First-principles data

[r²SCAN] Al1 Li1 S2 in I-42d, no. 122: theoretical least direct gap = 4.03 eV
[HSE06] Ba1 Hg2 Na2 O4 in P4/nbm, no. 125: theoretical least direct gap = 3.25 eV, theoretical band gap with spin-orbit coupling = 3.18 eV
[r2SCAN+rVV10] Li2In2GeSe6 in Cc: theoretical least direct gap = 1.60 eV; vs measured: optical gap 2.3 eV (at an unstated temperature)
[HSEsol] Cd2 Se3 Te1 Zn2 in C2, no. 5: theoretical least direct gap = 1.68 eV, density = 5.68 g/cm³, energy above competing phases = 27 meV/atom